Simulation summary

PET-OMAD-S (machine-learned potential) predicts that In2NP [P3m1, #156] (remark: without LO-TO splitting) has a highest optical phonon frequency at Γ of 524 1/cm.
In experiments on BaSi2 (orthorhombic, Pnma), the highest zone-centre phonon is 486 cm⁻¹ (film, Raman microscopy). DFT (r2SCAN) gives SrSi2-type BaSi2 ([001] axis strained uniaxially by +0.5%) (remark: without LO-TO splitting) a highest optical phonon frequency at Γ of 350 1/cm.
r²SCAN+D3(BJ)-ATM gives BaSnSb2O8 [P-3m1, #164] (remark: without LO-TO splitting) a highest optical phonon frequency at Γ of 927 1/cm.
DFT-PBEsol gives Sc4SnN2S [P-6m2, #187] (remark: without LO-TO splitting) a highest optical phonon frequency at Γ of 471 1/cm.
hybrid DFT (HSE06) predicts that Ti2AgAl3 [Cmmm, #65] ((010) biaxial strain, ε = +1.5%) (remark: without LO-TO splitting) has a highest optical phonon frequency at Γ of 321 1/cm.
r²SCAN+D3(BJ) predicts that ordered Hf0.5Zr0.5Br4 [P2, #3] (remark: without LO-TO splitting) has a highest optical phonon frequency at Γ of 283 1/cm.
hybrid DFT (HSE06) gives V7Cr [I4/mmm, #139] ((001) biaxial strain, ε = +1.5%) (remark: without LO-TO splitting) a highest optical phonon frequency at Γ of 291 1/cm.
DFT-PBEsol predicts that SrPtCuZn [R3m, #160] (remark: without LO-TO splitting) has a highest optical phonon frequency at Γ of 227 1/cm.
hybrid DFT (HSE06) predicts that CuBC4N4 [P-43m] (-1.5% uniaxial strain along [001]) (remark: without LO-TO splitting) has a highest optical phonon frequency at Γ of 2370 1/cm.
PET-OMat-S (machine-learned potential) predicts that In4BSb5 [R3m] (remark: without LO-TO splitting) has a highest optical phonon frequency at Γ of 502 1/cm.
DFT-PBEsol gives BVO4 [I41/amd, #141] (remark: without LO-TO splitting) a highest optical phonon frequency at Γ of 1019 1/cm.
rVV10 gives Na2IrNi [R3m, #160] (remark: without LO-TO splitting) a highest optical phonon frequency at Γ of 210 1/cm.
DFT-PBEsol predicts that ordered Mg0.25Cd0.5Hg0.25Te [P3m1, #156] (remark: without LO-TO splitting) has a highest optical phonon frequency at Γ of 254 1/cm.
DFT (r2SCAN) predicts that Cr6AlGe [Pm-3, #200] (remark: without LO-TO splitting) has a highest optical phonon frequency at Γ of 428 1/cm.
DFT-PBEsol gives Cd2MgS2Te [P3m1, #156] (remark: without LO-TO splitting) a highest optical phonon frequency at Γ of 297 1/cm.
rVV10 predicts that Pd5SnSe2 [I4/mmm, #139] ((001) biaxial strain, ε = +3%) (remark: without LO-TO splitting) has a highest optical phonon frequency at Γ of 195 1/cm.
PET-OMAD-S (machine-learned potential) predicts that Cu2ZnBr4 [P-42m, #111] (at a pressure of 4.5 GPa) (remark: without LO-TO splitting) has a highest optical phonon frequency at Γ of 235 1/cm.
DFT (LDA) gives CH2N4 [P1] (at 6 GPa) (remark: without LO-TO splitting) a highest optical phonon frequency at Γ of 3252 1/cm.
DFT-PBEsol gives RhIn2 [P4/mmm] (remark: without LO-TO splitting) a highest optical phonon frequency at Γ of 215 1/cm.
DFT-PBEsol predicts that Au5GaSb [P4/mmm] (remark: without LO-TO splitting) has a highest optical phonon frequency at Γ of 190 1/cm.
PET-OMAD-S (machine-learned potential) predicts that Cu2PtNi [Pmmm] (remark: without LO-TO splitting) has a highest optical phonon frequency at Γ of 252 1/cm.
PET-OMAD-S (machine-learned potential) predicts that BaZn2N2 [P-3m1, #164] (remark: without LO-TO splitting) has a highest optical phonon frequency at Γ of 455 1/cm.
MACE-MPA-0+D3(BJ) (machine-learned potential) gives In2Al2NP3 [Amm2] (-3% biaxial strain in the (001) plane) (remark: without LO-TO splitting) a highest optical phonon frequency at Γ of 595 1/cm.
Experimentally, unstrained TiO2 (anatase, I41/amd) has a highest zone-centre phonon of 639 cm⁻¹ (powder, Raman). Buckingham (force field) predicts that anatase TiO2 [I41/amd, #141] (uniaxial strain ∥ [001]: +1.6%, transverse dimensions constant) (remark: without LO-TO splitting) has a highest optical phonon frequency at Γ of 815 1/cm.
PET-MAD-S 1.6 (machine-learned potential) gives AlB3As4 [R3m, #160] (at a pressure of 10 GPa) (remark: without LO-TO splitting) a highest optical phonon frequency at Γ of 725 1/cm.
DFT (r2SCAN) predicts that kesterite-type Cu2ZnGeTe4 (uniaxial strain ∥ [100]: +2%, transverse dimensions constant) (remark: without LO-TO splitting) has a highest optical phonon frequency at Γ of 208 1/cm.
DFT-PBEsol gives SnB2TiS6 [R-3] (remark: without LO-TO splitting) a highest optical phonon frequency at Γ of 814 1/cm.
DFT-PBEsol predicts that LiCu2Sb2 [I4/mmm, #139] (remark: without LO-TO splitting) has a highest optical phonon frequency at Γ of 194 1/cm.
rVV10 predicts that ordered Hf3Te0.5Se1.5 [Amm2, #38] (remark: without LO-TO splitting) has a highest optical phonon frequency at Γ of 196 1/cm.
CHGNet 0.3.0 (machine-learned potential) predicts that Ca2Co4B4ON [Cmmm, #65] ([100] axis strained uniaxially by -1.2%) (remark: without LO-TO splitting) has a highest optical phonon frequency at Γ of 1028 1/cm.
DFT-PBEsol predicts that Ti3Ir2AuGa2Al [Amm2, #38] (remark: without LO-TO splitting) has a highest optical phonon frequency at Γ of 365 1/cm.
DFT-PBEsol predicts that Pb3GeSe4 [P4/mmm, #123] (keeping the Pb3SnSe4 lattice) (remark: without LO-TO splitting) has a highest optical phonon frequency at Γ of 152 1/cm.